Simulation summary

Within DFT-PBEsol, RbNaBa2Cl6 [Fm-3m] is found to have a formation energy per atom of -1.93 eV per atom.

Within DFT-r2SCAN, Ce3 Si2 [P4/mbm] (remark: the magnetic order is undecided) is found to have a magnetic moment of 0.00 μB/atom.

Lu1 S2 Tl1 [P-3m1] was studied in DFT-HSE06, where its theoretical bandgap equals 1.12 eV.

Li2 S3 Zr1 [C2/c] was studied in r²SCAN with spin-orbit coupling, where its split-off energy Δ_0 at the VBM in r²SCAN equals 0.109 eV, its r²SCAN spin-splitting energy ΔE at the VBM equals 0.000 meV, its Rashba parameter at the VBM (r2SCAN) equals 0.00 eV Å, its CB-edge spin splitting Δ_c from r2SCAN equals 0.000 meV and its α_R (CBM, r2SCAN) equals 0.00 eV Å.

ThIrAl [P-62m] was studied in DFT-r2SCAN, where its modulus of rigidity equals 52 GPa and its modulus of elasticity equals 137 GPa.

Cd1 In1 Li2 Rh1 [R-3m] was studied in DFT-r2SCAN, where its average volume per atom equals 16.8 Å³/atom.

Within DFT-r2SCAN, Sr2BN2(N3) [P2/m] is found to have an average volume per atom of 16.5 Å³/atom.

Within PBEsol+U+V, F6 Fe1 Zr1 [Immm] is found to have a d character of the VBM (PBEsol+U+V) of 84 %, an average U value from linear response theory of 7.45 eV and a mean extended Hubbard parameter V for metal–ligand pairs (linear response) of 1.46 eV.

Co2 K2 O5 [R32] was studied in r²SCAN+U, where its average volume per atom equals 18.7 Å³/atom.

Within an optimally tuned hybrid, (NH4)2B4O7·H2O [Cc] is found to have a theoretical bandgap of 8.00 eV.

Within DFT-PBE, ZnSiF6 (zinc hexafluorosilicate) [R-3] is found to have a formation energy per atom of -2.81 eV per atom.

Within PBE force theorem, Cu1 F6 Fe1 [P21/c] (transition: Curie) is found to have a θ_CW (magnetic force theorem) of -165 K, a spin-wave bandwidth (magnetic force theorem) of 559 meV and a coefficient D of the long-wavelength magnon dispersion ħω ≈ Dq² from the force theorem of 1010 meV Å².

B1 N1 Ni1 [R3m] was studied in DFT-r2SCAN, where its average volume per atom equals 7.6 Å³/atom.

Al3 Ir1 Pt2 Th3 [P-62m] was studied in DFT-r2SCAN, where its formation energy per atom equals -1.12 eV per atom.

Within r²SCAN+U fit to orders, Cl2 Cr1 F1 [Immm] is found to have a magnon bandwidth from energy mapping of 23 meV, a θ_CW (fit to energies of magnetic configurations) of -59 K, a spin-wave velocity (total-energy mapping) of 8.1 km/s and a Néel temperature in the mean-field approximation from a fit to the energies of magnetic configurations of 102 K.

Na2CdSn [P63/mmc] was studied in DFT-r2SCAN, where its average volume per atom equals 27.2 Å³/atom. As measured, it has a volume of 27.25 Å³/atom (diffraction).